Simulation summary

orthorhombic LaTiO$_{3}$ / HSE / band gap by HSE06 1.72 eV; vs experiment: band gap = 0.1 eV (300 K, optical conductivity)